When Sb2Te3 in R-3m (-0.75% biaxial strain in the (10-10) plane) is calculated with r2SCAN+D3(BJ), the V/N is 31 Å^3/atom.
We ran rVV10 on ReS2Te2W in #8 (under 4 GPa) and found that its V/N is 21 Å^3/atom.
When In2O3 in #12 (under 5 GPa) is calculated with PET-OMat-S+D3(BJ) (machine-learned potential), the V/N is 12 Å^3/atom. Measurements on In2O3 (R-3c) at ambient pressure find a volume of 12.61 Å³/atom (diffraction).
When InLa2Ni2 in #127 is calculated with PBEsol, the V/N is 22 Å^3/atom.
We ran mBEEF on Al4CeGe2Ir in #123 (remark: doubtful) and found that its V/N is 18 Å^3/atom.
We ran r2SCAN on Ag2Au6CaSr3 in #22 (under 0.5 GPa) and found that its V/N is 25 Å^3/atom.
We ran HSE06+D3(BJ) on Bi3S4 in #166 (biaxially strained by +1.6% in the (0001) plane) and found that its V/N is 25 Å^3/atom.
We ran MACE-MPA-0 (machine-learned potential) on MnNbO6Sr2 in #225 (I4/mmm before relaxation) (remark: doubtful: the cell's symmetry or starting geometry may have kept it from a lower structure) and found that its V/N is 13 Å^3/atom.
When Br3Np in #176 (biaxially strained by +1.6% in the (0001) plane) is calculated with CHGNet 0.3.0 (machine-learned potential) (remark: doubtful: it relaxed to a cell whose proportions differ from the given one's by over 8%), the V/N is 33 Å^3/atom. In experiments on unstrained Br3Np (P63/m), the volume is 29.73 Å³/atom (diffraction).
When Mo3Se6TaTe2 in #8 (ε_[100] = -1%, uniaxial) is calculated with rVV10, the V/N is 23 Å^3/atom.
We ran SG4 on As3Hg3Pb2Sb3Sn in #8 and found that its V/N is 32 Å^3/atom.
We ran PET-OMat-S (machine-learned potential) on CoPd3 in #166 (under 5 GPa) and found that its V/N is 14 Å^3/atom.